WMoS4 (space group #187) was studied in PBE+D3(BJ), where its atomic volume equals 17.4 A^3/atom.

Within vdW-DF-cx, FeCoPdNi (space group Pmmm) is found to have an atomic volume of 11.8 A^3/atom.

CuCl (space group Fm-3m) was studied in PBEsol, where its atomic volume equals 15.8 A^3/atom. Experiment gives CuCl (P63mc) a volume of 21.25 Å³/atom (diffraction).

Within MACE-MPA-0 (machine-learned potential), HfZrN2 (space group P4/mmm) is found to have an atomic volume of 11.9 A^3/atom.